Computed values

| compound | symmetry | case | theory | result | experiment |
|---|---|---|---|---|---|
| hexagonal AlN | P63mc | at the lattice parameters of NbN | GGA-PBE | calculated smallest valence-to-conduction band gap at the same k-point 2.052 eV | AlN (F-43m): smallest direct gap = 5.93 eV (film, spectroscopic ellipsometry) |
| tetragonal ordered Sr0.5Ca0.5TiO3 | I-42m | - | GGA-PBE | calculated smallest valence-to-conduction band gap at the same k-point 2.287 eV | - |
| AuScCl4 | C2/m | at 1.5 GPa | GGA-PBE | calculated smallest valence-to-conduction band gap at the same k-point 0.987 eV | - |
| cubic SrPbTi2O6 | Fm-3m | - | r²SCAN | calculated smallest valence-to-conduction band gap at the same k-point 2.245 eV | - |
| trigonal ordered Mg0.25Hg0.75S0.5Te0.5 | P3m1 | - | PBE0 | calculated smallest valence-to-conduction band gap at the same k-point 0.662 eV | - |
| ferroelectric orthorhombic ZrO2 | - | -3% equibiaxial strain in (001), other strain components zero | WC | calculated smallest valence-to-conduction band gap at the same k-point 3.865 eV | unstrained ZrO2 (monoclinic, P21/c): smallest direct gap = 5.3 eV (electron energy loss spectroscopy) |
| trigonal HfGeSi2O8 | P3m1 | at 4.5 GPa | BLYP | calculated smallest valence-to-conduction band gap at the same k-point 4.464 eV | - |
| hexagonal Y3NiAlS7 | P63 | opposite spins on successive (0001) layers | HSE | calculated smallest valence-to-conduction band gap at the same k-point 2.782 eV; highest spin moment of any atom 1.463 μ_B | - |
| cubic LaAlO3 | Pm-3m | uniaxially strained by +3% along [111] | HSE06@PBE | calculated smallest valence-to-conduction band gap at the same k-point 5.209 eV | unstrained LaAlO3 (rhombohedral perovskite, R-3c): band gap = 5.5 eV (single crystal, 300 K, VUV optical absorption) |
| In4PSb3 | Cm | - | LAK | calculated smallest valence-to-conduction band gap at the same k-point 0.202 eV | - |
| 2H-SiC | - | - | GW (G0W0 from PBE) | calculated smallest valence-to-conduction band gap at the same k-point 4.987 eV | SiC (cubic, F-43m): smallest direct gap = 6.0 eV (300 K) |
| rhombohedral Cs6OCl4 | R-3c | - | HSE | calculated smallest valence-to-conduction band gap at the same k-point 3.084 eV | - |